Relaxed structures from a DFT study of interstitial Mo in HfO2 (P21/c)

They can include metastable forms and reference structures, such as a clean host or a free molecule. Learned potentials proposed many of the starting structures, and made any amorphous part.

A periodic cell (Hf24MoO48, charge -2), relaxed in r2SCAN with forces of up to 0.22 eV/Å left:
73
Lattice="5.9776 -5.1817 -5.2301 5.9776 5.1817 -5.2301 3.3847 0 10.4407" pbc="T T T"
O 8.438 0.858 -7.016
Hf 10.162 -0.213 -6.709
Hf 7.31 2.41 -6.298
Hf 7.323 -2.885 -6.212
O 9.003 -1.715 -5.995
O 10.863 1.251 -5.32
O 6.213 -1.239 -5.18
O 11.36 -1.239 -5.104
O 6.064 3.823 -5.078
O 8.096 1.77 -4.468
O 7.883 -3.229 -4.188
Hf 9.771 -2.373 -4.115
Hf 6.956 0.234 -3.802
Hf 11.989 0.224 -3.695
O 8.689 -0.751 -3.469
O 5.402 1.325 -2.812
O 5.193 -3.825 -2.672
O 10.454 1.372 -2.724
O 5.95 -1.402 -2.637
O 10.928 -1.309 -2.494
O 5.693 3.818 -2.447
O 2.682 0.941 -1.895
O 7.583 -4.39 -1.795
O 7.621 0.855 -1.826
O 12.743 0.866 -1.809
Hf 4.442 -0.239 -1.749
Hf 9.347 -0.209 -1.543
Hf 14.465 -0.224 -1.513
Hf 6.472 -2.835 -1.123
Hf 6.473 2.381 -1.086
O 8.243 -1.785 -0.872
O 3.133 -1.727 -0.887
O 8.172 3.448 -0.794
O 4.881 1.294 -0.17
O 9.966 1.247 -0.128
O 5.591 -1.307 -0.014
O 10.485 -1.257 0.109
Mo 2.874 0.23 0.164
O 7.214 -3.486 0.798
O 7.169 1.731 0.798
O 12.257 1.733 0.801
Hf 3.877 -2.289 1.009
Hf 8.914 -2.381 1.082
Hf 8.886 2.801 1.079
Hf 5.914 0.196 1.476
Hf 11.102 0.21 1.524
Hf 0.728 0.148 1.558
O 7.713 -0.882 1.758
O 12.815 -0.869 1.807
O 7.745 4.307 1.818
O 2.431 -1.034 1.903
O 9.577 -3.888 2.53
O 9.543 1.343 2.471
O 4.469 1.408 2.594
O 10.035 -1.36 2.688
O 4.937 -1.321 2.711
O 10.077 3.851 2.719
O 6.753 0.862 3.389
Hf 3.341 -0.216 3.649
Hf 8.461 -0.233 3.645
Hf 5.571 -2.815 4.132
Hf 5.573 2.365 4.132
O 7.282 -1.733 4.375
O 7.255 3.459 4.401
O 8.951 -3.921 5.14
O 3.993 1.227 5.141
O 9.138 1.237 5.057
O 4.495 -1.265 5.327
O 6.311 1.678 5.99
Hf 8.065 -2.406 6.259
Hf 7.977 2.783 6.313
Hf 5.136 0.196 6.739
O 6.893 -0.881 6.95

A periodic cell (Hf24MoO48, charge -1, atomic moments summing to 0.9 μB), relaxed in r2SCAN with forces of up to 0.16 eV/Å left:
73
Lattice="5.9776 -5.1817 -5.2301 5.9776 5.1817 -5.2301 3.3847 0 10.4407" pbc="T T T"
O 8.442 0.865 -7.014
Hf 10.167 -0.208 -6.719
Hf 7.302 2.403 -6.296
Hf 7.286 -2.851 -6.242
O 9.008 -1.728 -6.011
O 10.859 1.255 -5.32
O 6.216 -1.24 -5.177
O 11.363 -1.232 -5.114
O 6.053 3.83 -5.084
O 8.087 1.774 -4.458
O 7.898 -3.226 -4.215
Hf 9.782 -2.333 -4.135
Hf 6.952 0.233 -3.791
Hf 11.999 0.225 -3.699
O 8.692 -0.743 -3.473
O 5.394 1.323 -2.807
O 5.194 -3.822 -2.675
O 10.457 1.365 -2.722
O 5.945 -1.397 -2.624
O 10.923 -1.336 -2.504
O 5.699 3.812 -2.456
O 2.683 0.951 -1.858
O 7.575 -4.398 -1.785
O 7.62 0.851 -1.821
O 12.74 0.864 -1.808
Hf 4.448 -0.235 -1.731
Hf 9.347 -0.208 -1.541
Hf 14.451 -0.231 -1.512
Hf 6.478 -2.836 -1.122
Hf 6.473 2.38 -1.092
O 8.239 -1.782 -0.871
O 3.111 -1.692 -0.857
O 8.181 3.437 -0.795
O 4.918 1.274 -0.161
O 9.971 1.249 -0.127
O 5.566 -1.311 0.009
O 10.485 -1.26 0.108
Mo 2.847 0.235 0.177
O 7.217 -3.482 0.799
O 7.18 1.731 0.807
O 12.261 1.734 0.797
Hf 3.873 -2.323 1.024
Hf 8.92 -2.385 1.076
Hf 8.896 2.796 1.088
Hf 5.976 0.19 1.478
Hf 11.109 0.213 1.518
Hf 0.725 0.145 1.558
O 7.733 -0.877 1.759
O 12.817 -0.864 1.803
O 7.75 4.308 1.814
O 2.469 -0.993 1.893
O 9.588 -3.884 2.523
O 4.415 1.337 2.499
O 9.544 1.34 2.477
O 10.033 -1.363 2.699
O 4.922 -1.311 2.698
O 10.075 3.852 2.731
O 6.74 0.859 3.381
Hf 3.336 -0.226 3.703
Hf 8.466 -0.225 3.656
Hf 5.576 -2.814 4.13
Hf 5.56 2.352 4.11
O 7.281 -1.724 4.377
O 7.239 3.446 4.394
O 8.967 -3.91 5.128
O 3.992 1.228 5.118
O 9.134 1.238 5.062
O 4.499 -1.262 5.338
O 6.294 1.68 5.99
Hf 8.06 -2.404 6.265
Hf 7.968 2.781 6.308
Hf 5.145 0.19 6.747
O 6.895 -0.878 6.969

A periodic cell (Hf24MoO48, charge -1, atomic moments summing to 2.6 μB), relaxed in r2SCAN with forces of up to 0.26 eV/Å left:
73
Lattice="5.9776 -5.1817 -5.2301 5.9776 5.1817 -5.2301 3.3847 0 10.4407" pbc="T T T"
O 8.418 0.801 -6.999
Hf 10.148 -0.225 -6.689
Hf 7.258 -2.849 -6.254
Hf 7.295 2.357 -6.328
O 9.008 -1.761 -6.008
O 10.864 1.243 -5.302
O 6.221 -1.241 -5.173
O 11.351 -1.235 -5.097
O 6.13 3.858 -5.074
O 8.079 1.76 -4.462
O 7.94 -3.334 -4.272
Hf 9.788 -2.361 -4.143
Hf 6.944 0.223 -3.784
Hf 12.008 0.225 -3.687
Hf 6.662 -4.989 -3.57
O 8.677 -0.793 -3.472
O 5.404 1.342 -2.806
O 10.449 1.359 -2.72
O 5.174 -3.805 -2.637
O 5.939 -1.382 -2.607
O 10.924 -1.34 -2.508
O 5.706 3.833 -2.441
O 2.68 0.964 -1.901
O 7.578 -4.365 -1.771
O 7.631 0.852 -1.827
O 12.74 0.866 -1.793
Hf 4.451 -0.198 -1.68
Hf 9.354 -0.209 -1.541
Hf 14.489 -0.206 -1.507
Hf 6.455 -2.812 -1.088
Hf 6.501 2.389 -1.098
O 3.144 -1.813 -0.941
O 8.231 -1.768 -0.858
O 8.19 3.465 -0.784
O 4.982 1.321 -0.174
O 9.975 1.252 -0.128
O 5.563 -1.291 0.021
Mo 2.583 0.023 0.014
O 10.498 -1.255 0.098
O 7.214 -3.469 0.814
O 7.21 1.732 0.807
O 12.244 1.761 0.825
Hf 3.856 -2.333 1.019
Hf 8.919 -2.375 1.07
Hf 8.911 2.81 1.094
Hf 5.974 0.201 1.473
Hf 11.12 0.207 1.511
O 7.729 -0.869 1.761
O 12.841 -0.857 1.798
O 7.759 4.318 1.821
O 2.456 -0.971 1.897
O 9.576 -3.876 2.509
O 4.398 1.332 2.486
O 9.55 1.336 2.478
O 10.024 -1.362 2.689
O 4.92 -1.311 2.696
O 10.093 3.848 2.72
O 6.733 0.862 3.377
Hf 3.357 -0.212 3.7
Hf 8.46 -0.228 3.653
Hf 5.575 -2.81 4.132
Hf 5.582 2.368 4.107
O 7.281 -1.717 4.386
O 7.282 3.448 4.393
O 4.007 1.246 5.106
O 9.12 1.236 5.062
O 8.932 -3.898 5.172
O 4.51 -1.247 5.329
O 6.308 1.709 5.985
Hf 8.044 -2.377 6.284
Hf 7.996 2.789 6.294
Hf 5.162 0.208 6.735
O 6.915 -0.83 6.974

A periodic cell (Hf24MoO48, charge -1, atomic moments summing to 0.9 μB), relaxed in r2SCAN with forces of up to 0.32 eV/Å left:
73
Lattice="5.9776 -5.1817 -5.2301 5.9776 5.1817 -5.2301 3.3847 0 10.4407" pbc="T T T"
O 8.572 0.935 -7.158
Hf 10.301 -0.221 -6.891
Hf 7.341 -2.825 -6.305
Hf 7.349 2.348 -6.331
O 8.976 -1.55 -5.917
O 10.873 1.296 -5.447
O 11.519 -1.346 -5.254
O 6.257 3.93 -5.168
O 6.19 -1.321 -5.121
O 8.147 -3.557 -4.526
Mo 9.328 0.134 -4.443
O 7.954 1.898 -4.329
Hf 9.889 -2.451 -4.148
Hf 6.851 0.121 -3.668
Hf 11.998 0.106 -3.729
O 8.349 -1.293 -3.233
O 5.38 -3.881 -2.815
O 10.383 1.336 -2.828
O 5.291 1.322 -2.723
O 5.88 3.804 -2.598
O 11.048 -1.452 -2.465
O 5.738 -1.381 -2.479
O 12.739 0.819 -1.853
O 2.562 0.913 -1.857
O 7.66 -4.333 -1.837
O 7.63 0.765 -1.801
Hf 9.363 -0.321 -1.634
Hf 4.251 -0.219 -1.538
Hf 6.501 -2.831 -1.1
Hf 6.503 2.335 -1.148
O 8.25 3.384 -0.874
O 3.06 -1.697 -0.804
O 8.179 -1.761 -0.739
O 10.03 1.196 -0.163
O 4.919 1.233 -0.13
O 10.514 -1.331 0.103
O 5.414 -1.242 0.1
O 12.34 1.646 0.727
O 7.2 -3.519 0.786
O 7.237 1.677 0.769
Hf 8.954 2.748 1.043
Hf 8.92 -2.423 1.076
Hf 3.834 -2.285 1.071
Hf 0.96 0.203 1.465
Hf 6.081 0.193 1.512
Hf 11.139 0.167 1.471
O 12.849 -0.967 1.774
O 7.763 -0.924 1.815
O 2.688 -0.812 1.797
O 7.784 4.236 1.775
O 9.583 -3.893 2.475
O 4.517 1.265 2.519
O 9.588 1.28 2.457
O 4.977 -1.359 2.718
O 10.086 -1.363 2.717
O 10.089 3.803 2.702
O 6.828 0.84 3.392
Hf 8.512 -0.262 3.687
Hf 3.4 -0.238 3.693
Hf 8.502 4.925 3.654
Hf 5.605 -2.86 4.101
Hf 5.63 2.309 4.148
O 7.294 -1.753 4.394
O 7.347 3.42 4.4
O 9.159 -3.943 5.047
O 4.04 1.207 5.114
O 9.157 1.218 5.064
O 4.543 -1.299 5.325
O 6.391 1.647 6.003
Hf 8.036 -2.41 6.281
Hf 8.11 2.763 6.26
Hf 5.173 0.189 6.731
O 6.863 -0.92 7.02

A periodic cell (Hf24MoO48, charge -2), relaxed in r2SCAN with forces of up to 0.27 eV/Å left:
73
Lattice="5.9776 -5.1817 -5.2301 5.9776 5.1817 -5.2301 3.3847 0 10.4407" pbc="T T T"
O 8.563 0.965 -7.17
Hf 10.279 -0.215 -6.833
Hf 7.307 -2.809 -6.295
Hf 7.324 2.355 -6.307
O 8.935 -1.524 -5.92
O 10.818 1.323 -5.416
O 11.613 -1.342 -5.29
O 6.209 3.973 -5.179
O 6.146 -1.31 -5.119
O 8.109 -3.523 -4.521
Mo 9.257 0.182 -4.367
O 7.854 1.997 -4.312
Hf 9.886 -2.377 -4.176
Hf 11.932 0.091 -3.751
Hf 6.827 0.147 -3.673
O 8.317 -1.291 -3.217
O 5.345 -3.864 -2.795
O 10.338 1.373 -2.8
O 5.246 1.346 -2.719
O 5.855 3.828 -2.61
O 5.703 -1.367 -2.468
O 11.045 -1.429 -2.459
O 12.704 0.842 -1.864
O 7.622 -4.321 -1.822
O 7.58 0.755 -1.773
O 2.531 0.929 -1.847
Hf 9.322 -0.299 -1.652
Hf 14.437 -0.239 -1.583
Hf 4.23 -0.199 -1.53
Hf 6.481 2.347 -1.165
Hf 6.465 -2.813 -1.084
O 8.262 3.373 -0.896
O 3.03 -1.675 -0.797
O 8.146 -1.752 -0.729
O 4.901 1.249 -0.129
O 10.01 1.211 -0.145
O 10.484 -1.323 0.116
O 5.38 -1.222 0.111
O 12.321 1.654 0.72
O 7.161 -3.505 0.791
O 7.22 1.686 0.776
Hf 8.931 2.761 1.043
Hf 8.877 -2.402 1.081
Hf 3.785 -2.258 1.087
Hf 0.923 0.234 1.469
Hf 6.042 0.222 1.517
Hf 11.121 0.184 1.486
O 12.82 -0.957 1.805
O 7.724 -0.907 1.824
O 2.663 -0.759 1.795
O 7.759 4.247 1.773
O 9.552 -3.874 2.482
O 4.491 1.296 2.527
O 9.562 1.291 2.465
O 4.948 -1.332 2.725
O 10.05 -1.346 2.725
O 10.06 3.816 2.706
O 6.796 0.863 3.399
Hf 3.371 -0.213 3.695
Hf 8.477 -0.244 3.694
Hf 5.569 -2.85 4.101
Hf 5.59 2.331 4.155
O 7.254 -1.729 4.402
O 7.304 3.448 4.411
O 9.116 -3.916 5.054
O 4.002 1.223 5.124
O 9.098 1.244 5.061
O 4.523 -1.276 5.333
O 6.356 1.666 6.011
Hf 8.004 -2.391 6.291
Hf 8.085 2.79 6.266
Hf 5.143 0.206 6.739
O 6.829 -0.903 7.03

A periodic cell (Hf24MoO48, charge +1, atomic moments summing to 0.9 μB), relaxed in r2SCAN with forces of up to 0.21 eV/Å left:
73
Lattice="5.9776 -5.1817 -5.2301 5.9776 5.1817 -5.2301 3.3847 0 10.4407" pbc="T T T"
O 8.427 0.803 -7.017
Hf 10.139 -0.232 -6.708
Hf 7.301 2.353 -6.366
Hf 7.27 -2.789 -6.28
O 9.003 -1.753 -6.005
O 10.863 1.221 -5.302
O 6.225 -1.226 -5.168
O 11.336 -1.289 -5.113
O 6.423 3.998 -5.146
O 8.083 1.753 -4.464
O 7.956 -3.352 -4.286
Hf 9.819 2.786 -4.19
Hf 9.787 -2.356 -4.104
Hf 6.948 0.228 -3.762
Hf 12.003 0.209 -3.697
Hf 6.693 -4.948 -3.511
O 8.662 -0.802 -3.453
O 5.376 1.344 -2.764
O 10.439 1.349 -2.723
O 5.199 -3.8 -2.641
O 5.913 -1.382 -2.6
O 10.935 -1.338 -2.5
O 5.737 3.841 -2.475
O 2.62 0.935 -1.901
O 7.606 0.844 -1.807
O 12.736 0.849 -1.804
O 7.588 -4.352 -1.735
Hf 4.42 -0.233 -1.733
Hf 14.483 -0.184 -1.556
Hf 9.345 -0.208 -1.529
Hf 6.457 -2.796 -1.057
Hf 6.467 2.384 -1.082
O 3.152 -1.824 -0.949
O 8.213 -1.755 -0.833
O 8.153 3.43 -0.826
O 4.658 1.168 -0.08
O 9.966 1.253 -0.126
Mo 2.568 0.001 -0.004
O 5.471 -1.285 0.052
O 10.506 -1.254 0.097
O 7.202 -3.453 0.832
O 7.102 1.734 0.785
O 12.261 1.751 0.801
Hf 8.917 -2.369 1.078
Hf 8.893 2.794 1.073
Hf 5.987 0.182 1.526
Hf 11.129 0.205 1.499
O 7.735 -0.849 1.772
O 12.869 -0.846 1.777
O 7.751 4.311 1.792
O 2.515 -0.936 1.89
O 9.58 -3.866 2.512
O 4.41 1.331 2.523
O 9.538 1.337 2.469
O 4.915 -1.317 2.69
O 10.032 -1.349 2.692
O 10.083 3.849 2.685
O 6.745 0.87 3.404
Hf 3.368 -0.213 3.721
Hf 8.469 -0.212 3.667
Hf 5.577 -2.815 4.123
Hf 5.603 2.386 4.13
O 7.292 -1.73 4.367
O 7.385 3.449 4.411
O 9.024 -3.9 5.148
O 4.041 1.256 5.121
O 9.137 1.284 5.081
O 4.475 -1.257 5.314
O 6.347 1.746 6.021
Hf 8.039 -2.387 6.258
Hf 8.037 2.801 6.279
Hf 5.153 0.215 6.711
O 6.907 -0.835 6.937

A periodic cell (Hf48MoO96, charge -2), relaxed in r2SCAN:
145
Lattice="-4.249 10.3634 -5.2171 -4.249 -10.3634 -5.2171 -6.8419 0 10.4537" pbc="T T T"
Hf -7.788 0.157 -8.903
O -8.785 -1.372 -7.698
O -6.841 -4.301 -7.051
O -6.919 0.83 -7.004
Hf -10.289 -0.212 -6.735
Hf -8.016 -2.807 -6.328
Hf -8.032 2.374 -6.333
O -6.298 3.457 -6.055
O -6.323 -1.716 -6.015
O -4.491 -3.914 -5.354
O -4.667 -9.082 -5.3
O -9.591 1.25 -5.343
O -4.492 1.255 -5.32
O -4.491 6.423 -5.337
O -9.117 -1.253 -5.153
O -4.186 9.012 -5.09
O -7.298 -3.459 -4.423
O -7.273 1.743 -4.435
O -7.341 6.876 -4.426
Hf -10.656 -2.422 -4.19
Hf -5.562 -2.373 -4.162
Hf -5.551 2.811 -4.15
Hf -5.578 -7.555 -4.142
Hf -5.649 7.953 -4.124
Hf -8.406 0.213 -3.766
Hf -8.463 -4.981 -3.703
Hf -3.344 -4.958 -3.709
Hf -3.357 0.216 -3.705
Hf -8.495 5.379 -3.693
Hf -3.322 5.424 -3.721
O -11.82 -0.903 -3.484
O -6.704 -0.847 -3.452
O -6.753 -6.047 -3.426
O -6.755 4.306 -3.43
O -9.953 1.332 -2.787
O -5.036 -8.983 -2.679
O -10.045 -3.882 -2.744
O -4.932 -3.85 -2.743
O -4.924 1.337 -2.729
O -4.917 6.489 -2.743
O -9.41 -1.43 -2.623
O -4.418 -6.502 -2.51
O -4.436 -1.34 -2.515
O -9.556 3.838 -2.489
O -4.437 3.844 -2.505
O -12.67 0.927 -1.869
O -7.714 -4.356 -1.822
O -2.629 -4.312 -1.803
O -7.72 0.844 -1.82
O -2.625 0.865 -1.806
O -7.726 6.045 -1.816
Hf -10.901 -0.249 -1.729
Hf -6.001 4.958 -1.55
Hf -6 -5.41 -1.539
Hf -6.004 -0.227 -1.532
Hf -8.879 -2.843 -1.106
Hf -3.817 -2.814 -1.102
Hf -8.878 2.369 -1.076
Hf -3.788 2.374 -1.089
Hf -8.92 7.546 -1.093
O -7.126 -1.78 -0.851
O -12.218 -1.729 -0.864
O -7.182 -6.916 -0.813
O -2.14 -1.728 -0.828
O -7.175 3.458 -0.817
O -2.096 3.485 -0.82
O -7.19 8.61 -0.839
O -10.45 -3.951 -0.114
O -5.376 -3.952 -0.122
O -10.459 1.289 -0.149
O -5.375 1.25 -0.126
O -10.484 6.445 -0.105
O -5.342 6.432 -0.147
O -9.764 -1.314 0.005
O -9.965 -6.456 0.131
O -4.871 -6.455 0.108
O -4.878 -1.257 0.115
O -9.961 3.95 0.121
O -4.885 3.925 0.108
Mo -12.469 0.226 0.191
O -8.134 -8.666 0.782
O -8.131 -3.511 0.794
O -13.238 -3.45 0.779
O -8.162 1.718 0.797
O -3.094 1.754 0.818
O -8.148 6.881 0.783
Hf -11.482 -2.307 1.022
Hf -6.441 -7.559 1.072
Hf -6.462 -2.373 1.081
O -13.432 1.959 1.05
Hf -11.556 2.831 1.137
Hf -6.463 2.8 1.085
Hf -9.335 -4.978 1.541
Hf -9.443 0.203 1.49
Hf -4.241 0.222 1.514
Hf -9.34 5.409 1.538
O -7.615 -6.077 1.825
O -7.645 -0.888 1.794
O -2.532 -0.853 1.786
O -7.624 4.307 1.811
O -12.679 4.419 1.805
O -12.93 -1.038 1.911
O -5.793 -3.854 2.497
O -10.874 -3.839 2.499
O -5.808 1.336 2.492
O -10.893 6.558 2.514
O -10.853 1.435 2.611
O -10.415 -6.54 2.735
O -10.417 -1.328 2.715
O -5.321 -1.341 2.72
O -5.307 3.837 2.725
O -10.384 9.05 2.739
O -10.398 3.894 2.753
O -8.58 -4.314 3.429
O -3.52 0.848 3.422
O -8.585 0.875 3.415
O -8.582 6.07 3.415
Hf -12.015 -0.2 3.637
Hf -11.963 -5.411 3.693
Hf -6.88 -5.422 3.718
Hf -6.906 -0.215 3.671
Hf -11.981 4.988 3.708
Hf -6.877 4.967 3.699
Hf -9.773 -2.803 4.127
Hf -4.665 2.367 4.134
Hf -9.745 2.383 4.163
Hf -9.756 7.596 4.164
Hf -9.748 -8.064 4.254
O -8.048 -1.721 4.416
O -8.016 3.457 4.436
O -8.057 -6.894 4.463
O -6.216 1.246 5.124
O -10.871 -6.409 5.334
O -5.731 -1.259 5.341
O -10.846 -1.248 5.318
O -10.832 3.928 5.353
O -9.038 -3.427 6.033
O -9.003 1.714 6.053
Hf -7.306 -2.361 6.313
Hf -7.274 2.792 6.34
Hf -5.067 0.208 6.752
O -8.47 -0.865 7.04
O -8.465 4.307 7.021
O -6.623 1.296 7.758
Hf -7.734 -0.223 8.952

A periodic cell (Hf48MoO96, charge -1, atomic moments summing to 0.9 μB), relaxed in r2SCAN with forces of up to 0.15 eV/Å left:
145
Lattice="-4.249 10.3634 -5.2171 -4.249 -10.3634 -5.2171 -6.8419 0 10.4537" pbc="T T T"
Hf -7.786 0.152 -8.896
O -8.771 -1.375 -7.696
O -6.845 -4.303 -7.051
O -6.916 0.822 -6.995
Hf -10.286 -0.213 -6.731
Hf -8.027 -2.815 -6.322
Hf -8.03 2.372 -6.333
O -6.295 3.454 -6.06
O -6.32 -1.732 -6.017
O -4.486 -3.915 -5.354
O -4.654 -9.076 -5.308
O -9.589 1.248 -5.341
O -4.485 1.254 -5.347
O -4.486 6.418 -5.339
O -9.113 -1.257 -5.144
O -4.185 9.01 -5.087
O -7.297 -3.463 -4.418
O -7.267 1.741 -4.436
O -7.338 6.873 -4.429
Hf -10.655 -2.417 -4.179
Hf -5.563 -2.386 -4.15
Hf -5.551 2.815 -4.152
Hf -5.581 -7.556 -4.138
Hf -5.649 7.951 -4.121
Hf -8.4 0.212 -3.765
Hf -8.46 -4.981 -3.698
Hf -3.342 -4.959 -3.71
Hf -3.348 0.213 -3.7
Hf -8.488 5.374 -3.696
Hf -3.328 5.414 -3.723
O -11.821 -0.898 -3.465
O -6.7 -0.851 -3.454
O -6.751 -6.049 -3.422
O -6.751 4.303 -3.43
O -9.95 1.33 -2.786
O -5.031 -8.985 -2.681
O -10.042 -3.879 -2.735
O -4.928 -3.855 -2.74
O -4.916 1.335 -2.74
O -4.918 6.488 -2.741
O -9.416 -1.421 -2.605
O -4.414 -6.504 -2.514
O -4.431 -1.343 -2.513
O -9.553 3.834 -2.494
O -4.432 3.844 -2.509
O -7.713 -4.355 -1.814
O -2.622 -4.316 -1.806
O -7.709 0.846 -1.823
O -12.667 0.945 -1.843
O -2.617 0.867 -1.811
O -7.722 6.043 -1.816
Hf -10.894 -0.237 -1.715
Hf -5.997 -5.414 -1.537
Hf -5.996 -0.228 -1.533
Hf -5.996 4.959 -1.549
Hf -8.872 -2.842 -1.102
Hf -3.812 -2.818 -1.102
Hf -8.86 2.373 -1.088
Hf -3.784 2.375 -1.092
Hf -8.909 7.543 -1.091
O -7.181 -6.919 -0.811
O -7.129 -1.772 -0.846
O -12.233 -1.699 -0.84
O -2.137 -1.728 -0.827
O -7.163 3.46 -0.811
O -2.09 3.484 -0.821
O -7.186 8.613 -0.828
O -10.397 1.267 -0.15
O -5.374 -3.951 -0.121
O -10.453 -3.949 -0.111
O -5.365 1.25 -0.129
O -10.479 6.448 -0.107
O -5.345 6.432 -0.139
O -9.791 -1.317 0.031
O -9.977 -6.457 0.128
O -4.868 -6.455 0.105
O -4.873 -1.26 0.117
O -4.872 3.927 0.107
O -9.958 3.956 0.11
Mo -12.517 0.235 0.184
O -8.139 -8.664 0.794
O -8.132 -3.503 0.8
O -13.238 -3.446 0.788
O -8.137 1.72 0.804
O -3.086 1.749 0.815
O -8.145 6.884 0.789
Hf -11.483 -2.339 1.037
O -13.421 1.962 1.02
Hf -6.436 -7.561 1.07
Hf -6.444 -2.385 1.078
Hf -6.44 2.807 1.087
Hf -11.545 2.856 1.105
Hf -9.329 -4.98 1.536
Hf -9.363 0.198 1.486
Hf -4.233 0.22 1.514
Hf -9.329 5.413 1.535
O -7.612 -6.074 1.818
O -7.619 -0.884 1.794
O -2.526 -0.857 1.792
O -7.619 4.308 1.811
O -12.672 4.42 1.793
O -12.872 -0.989 1.907
O -5.789 -3.859 2.496
O -10.873 -3.839 2.499
O -10.911 1.345 2.503
O -5.802 1.334 2.494
O -10.887 6.549 2.514
O -10.419 -6.541 2.736
O -10.425 -1.316 2.699
O -5.315 -1.345 2.727
O -5.304 3.837 2.727
O -10.401 3.856 2.738
O -10.383 9.05 2.746
O -8.581 -4.318 3.429
O -3.516 0.847 3.425
O -8.59 0.869 3.398
O -8.582 6.071 3.421
Hf -11.973 -5.404 3.693
Hf -6.873 -5.416 3.707
Hf -12.015 -0.218 3.705
Hf -6.883 -0.217 3.682
Hf -11.979 4.982 3.704
Hf -6.878 4.962 3.699
Hf -9.764 -2.802 4.125
Hf -9.753 2.366 4.135
Hf -4.66 2.366 4.135
Hf -9.789 -8.028 4.223
Hf -9.763 7.589 4.165
O -8.051 -6.909 4.441
O -8.046 -1.715 4.414
O -8.034 3.449 4.425
O -6.217 1.245 5.121
O -10.866 -6.412 5.328
O -10.847 -1.251 5.324
O -5.727 -1.255 5.346
O -10.828 3.92 5.342
O -9.035 -3.425 6.029
O -9.008 1.709 6.031
Hf -7.303 -2.366 6.313
Hf -7.286 2.792 6.326
Hf -5.065 0.206 6.753
O -8.464 -0.865 7.041
O -8.464 4.31 7.017
O -6.616 1.304 7.754
Hf -7.737 -0.228 8.955

A periodic cell (Hf48MoO96, charge -2), relaxed in r2SCAN:
145
Lattice="-4.249 10.3634 -5.2171 -4.249 -10.3634 -5.2171 -6.8419 0 10.4537" pbc="T T T"
Hf -7.568 0.238 -8.935
O -8.685 -1.338 -7.718
O -6.833 0.894 -7.052
O -6.867 -4.297 -7.05
Hf -10.24 -0.208 -6.763
Hf -8.03 -2.803 -6.318
Hf -8.01 2.394 -6.32
O -6.33 -1.707 -6.037
O -6.343 3.472 -5.941
O -4.528 -3.916 -5.369
O -9.585 1.265 -5.368
O -4.481 6.465 -5.353
O -4.489 -9.08 -5.345
O -4.495 1.278 -5.326
O -9.129 -1.256 -5.111
O -7.294 -3.454 -4.431
O -7.292 1.712 -4.415
O -7.291 6.939 -4.41
Hf -5.552 -2.376 -4.155
Hf -5.554 7.991 -4.158
Hf -5.599 -7.544 -4.132
Hf -10.723 -2.379 -4.146
Hf -5.569 2.834 -4.143
Hf -3.426 -4.998 -3.661
Hf -8.477 -4.949 -3.708
Hf -8.447 0.204 -3.715
Hf -3.377 0.25 -3.691
Hf -8.443 5.405 -3.726
Hf -3.367 5.404 -3.734
O -6.776 -6.033 -3.429
O -11.88 -0.874 -3.406
O -6.737 -0.891 -3.428
O -6.74 4.333 -3.414
O -4.903 -9.035 -2.753
O -10.015 1.319 -2.76
O -10.057 -3.841 -2.742
O -4.998 -3.797 -2.698
O -4.929 1.347 -2.719
O -4.927 6.521 -2.746
O -9.509 3.824 -2.577
O -4.533 -6.528 -2.475
O -9.56 -1.336 -2.496
O -4.414 -1.309 -2.506
O -4.434 3.862 -2.502
O -12.763 0.981 -1.853
O -7.749 -4.301 -1.826
O -7.693 0.824 -1.838
O -2.625 0.894 -1.782
O -7.722 6.044 -1.81
O -2.685 -4.357 -1.745
Hf -6.022 -5.373 -1.53
Hf -11.113 -0.212 -1.53
Hf -5.994 -0.228 -1.533
Hf -6.006 4.964 -1.531
Hf -8.909 -2.809 -1.096
Hf -3.78 -2.803 -1.105
Hf -8.871 2.351 -1.132
Hf -3.805 2.391 -1.088
Hf -8.888 7.552 -1.078
O -7.103 3.398 -0.855
O -7.196 -6.872 -0.802
O -12.311 -1.686 -0.794
O -7.182 -1.723 -0.811
O -2.054 -1.711 -0.839
O -2.107 3.482 -0.815
O -7.183 8.655 -0.821
O -10.474 -3.921 -0.125
O -5.35 -3.921 -0.12
O -10.426 1.228 -0.134
O -5.34 1.235 -0.118
O -5.36 6.443 -0.13
O -9.714 3.846 -0.023
O -9.968 -6.428 0.119
O -4.871 -6.423 0.091
O -9.982 -1.275 0.125
O -4.868 -1.263 0.11
O -4.865 3.934 0.12
O -13.202 1.633 0.724
O -8.12 -8.659 0.758
O -13.263 -3.462 0.787
O -8.127 -3.494 0.756
O -8.11 1.66 0.772
O -3.056 1.732 0.804
O -8.168 6.89 0.782
Hf -6.411 -7.555 1.06
Hf -11.551 -2.38 1.094
Hf -6.428 -2.382 1.069
Hf -11.438 2.812 1.071
Hf -6.441 2.799 1.071
Hf -9.323 -4.952 1.534
Hf -9.309 0.201 1.527
Hf -4.21 0.214 1.514
Hf -9.396 5.305 1.505
O -7.64 -6.117 1.836
O -12.726 -0.899 1.833
O -7.605 -0.903 1.815
O -2.486 -0.854 1.779
O -7.612 4.263 1.81
O -13.012 3.919 2.032
O -10.98 6.608 2.447
O -10.903 -3.855 2.49
O -5.753 -3.846 2.459
O -10.852 1.28 2.522
O -5.772 1.336 2.489
O -10.41 -6.484 2.741
O -10.403 -1.358 2.737
O -5.285 -1.333 2.715
O -5.301 3.856 2.724
O -10.284 3.768 2.786
O -8.52 -4.209 3.327
O -8.536 0.886 3.403
O -3.459 0.886 3.393
O -8.618 6.059 3.396
Hf -6.792 -5.386 3.645
Hf -12.011 4.927 3.588
Hf -11.997 -5.392 3.704
Hf -11.964 -0.209 3.7
Hf -6.838 -0.201 3.685
Hf -6.893 4.963 3.677
Hf -4.646 2.39 4.124
Hf -9.77 7.56 4.123
Hf -9.753 -7.959 4.172
Hf -9.752 -2.804 4.162
Hf -9.749 2.351 4.159
O -8.044 -1.669 4.422
O -8.026 3.466 4.437
O -8.13 -6.702 4.55
O -6.251 -3.847 5.056
O -6.215 1.289 5.106
O -10.916 -6.464 5.338
O -10.874 -1.199 5.326
O -5.707 -1.194 5.321
O -10.832 3.926 5.345
O -10.842 9.133 5.341
Mo -7.815 -4.968 6.111
O -9.015 1.745 6.061
O -9.209 -3.162 6.15
Hf -7.318 -2.214 6.316
Hf -7.293 2.837 6.317
Hf -5.068 0.267 6.744
O -8.452 -0.726 7.038
O -8.479 4.328 7.025
O -6.624 1.377 7.733
O -6.153 -1.269 7.959
Hf -7.736 -0.171 8.937
